Simulation summary

Formula & Symmetry & System & Method & Remark & Result & experiment \\
\hline
hexagonal Li9Ge4 & P63/mmc & - & RPBE & - & theoretical electronic band gap 0.00 eV & - \\
triclinic ordered Zr0.25Ti0.75O2 & P1 & - & DFT-PBE & - & a-axis length 4.933 angstrom; unit cell dimension b 4.952 angstrom; length of lattice vector c 5.298 angstrom; theoretical density 4.702 g/cm³; mean nearest-neighbour distance 1.907 angstrom & - \\
NbAs & I41md & +2.4% biaxial strain in the (001) plane & CHGNet 0.3.0 (machine-learned potential) & without LO-TO splitting & highest Γ-point phonon frequency 171 cm⁻¹ & unstrained NbAs (body-centred tetragonal, non-centrosymmetric (C4v), I41md): highest zone-centre phonon 275 cm⁻¹ (single crystal, 300 K, Raman spectroscopy) \\
monoclinic ordered SnS0.25Se0.5Te0.25 & Pm & - & rev-vdW-DF2 & - & directionally averaged hole effective mass (harmonic mean) 0.497 m_0 & - \\